Simulation summary

monoclinic Bi₂Na₂S₃Te (010) surface (space group Cm), 8.3 Å thick film by GGA-PBE => EA 3.20 eV
beta-quartz silicon dioxide by SevenNet-0+D3(BJ) (machine-learned potential) => volume 13.8 Å³ per atom; vs observed: volume = 13.23 Å³/atom (diffraction)
4H-tin(IV) sulfide, two-dimensional (2D) nanosheet, 2-layer slab by rSCAN => computed smallest direct gap 2.075 eV; vs observed: bulk SnS2 (CdI2 type (C6), P-3m1): smallest direct gap = 2.88 eV (direct transition, optical absorption)
MoSSe (space group P-6m2) by optB88-vdW => computed largest spacing between adjacent energy levels near the Fermi level 0.576 eV, computed ε(lowest unoccupied) − ε(highest occupied) 0.576 eV; vs observed: MoSSe (P3m1): band gap = 1.96 eV (film, 1 layer, 13 K, scanning tunnelling spectroscopy)
hexagonal LuAuGe (lutetium gold germanide) (space group P6₃mc), (112̄0) facet, 8.7 Å thick film by DFT-LDA => γ_surf 1.61 J/m2
Si3Ge (space group Imm2), neutral Ge interstitial, 32-atom cell, Si-rich by r²SCAN (remark: doubtful) => defect formation energy 3.37 eV
monoclinic HfTiO₄ (hafnium titanate) (space group C2/m), (100) facet, 5.1 Å thick film by GGA-PBE => γ_surf 0.93 J/m2
trigonal In₃Al₂GaN₆ (indium aluminum gallium nitride) (space group P31m) by GGA-PBEsol => empirical Vickers hardness estimate 11.16 GPa, aggregate compressional wave velocity V_P 6.638 km/s, polycrystalline transverse sound velocity 3.554 km/s, Debye temperature from elastic constants 501.8 K
L10 FeNi (110) surface (space group P4/mmm), 14.0 Å thick film by GGA-PBEsol => magnetic moment 1.65 μB per atom
rhombohedral Sc₂BiFeO₆ (scandium bismuth iron oxide) (space group R3), Pb on the Fe site (Pb_Fe), 1 out of 4 by GGA-PBEsol => computed largest spacing between adjacent energy levels near the Fermi level 1.007 eV, computed ε(lowest unoccupied) − ε(highest occupied) 0.000 eV
tetragonal Pb₂Cs₂Br₅Cl (space group I4/mmm) by MACE-MPA-0+D3(BJ) (machine-learned potential) => ΔE_f -1.58 eV/atom
BiSb3Se2Te4, sheet by GGA-PBEsol => ionization potential 5.19 eV
zinc-blende ZnS (space group F-43m) by GGA-PBE => maximum zone-centre vibrational frequency of the computational cell 309.3 cm-1
rhombohedral PtTe (platinum telluride) (space group R3̄m), neutral Pt monovacancy (V_Pt), 28 atoms per supercell by GGA-PBE => density of electronic states g(E) within roughly 0.4 eV on either side of the Fermi level 0.499 states/eV per atom
orthorhombic Zn₄SeTe₃ (space group Amm2) by GGA-PBEsol (remark: doubtful) => average electronic part of the relative permittivity 9.090, zero-frequency electronic refractive index (directional average) 3.015
orthorhombic Sn₂Si₃CGe₄ (010) surface (space group Imm2), 6.0 Å thick film by GGA-PBEsol => density of electronic states g(E) within roughly 0.2 eV on either side of the Fermi level 0.405 states/eV per atom
2H-WSSe (space group P6₃mc), two-dimensional (2D) nanosheet, 1-layer by r²SCAN+rVV10 (remark: doubtful) => EA 3.46 eV
alpha-aluminium oxide, N on the O site (N_O), 1 out of 24 by PBE+D3(BJ) => total spin moment per cell 1 μB, largest on-site spin moment 0.884 μB
trigonal Cd₂SSe (112̄0) surface (space group P3m1), 8.4 Å thick film by GGA-PBEsol => ionization potential 5.97 eV
tetragonal Hf₃Ge₂ (hafnium germanide) (space group P4/mbm) by r²SCAN => a-axis lattice constant 7.115 Å, c-axis length 3.702 Å; vs observed: a = 7.06, c = 3.72 Å (U3Si2 type)
monoclinic Zn₅MgS₂Se₃Te (space group Pm) by LAK (remark: doubtful: it includes the strain energy of another functional's geometry) => ΔH_mix relative to Zn₆S₂Se₃Te (Pm) and Mg₆S₂Se₃Te (Pm) 13.17 meV/atom
rhombohedral MgZrN₂ (magnesium zirconium nitride) (space group R3̄m), In on the Mg site (In_Mg), 1 out of 7 by GGA-PBE => a-axis lattice constant 3.225 Å, c-axis length 15.55 Å, mean dopant-site bond length (CN = 6) 2.321 Å, volume change per atom 1.073 %
monoclinic arsenic(III) telluride by GGA-PBE => smallest interatomic separation 2.665 Å
Th2S3-type titanium sesquioxide (001) surface (space group Pnma), 16.4 Å thick film by SCAN (remark: doubtful: it includes the strain energy of another functional's geometry) => γ_surf 2.18 J/m2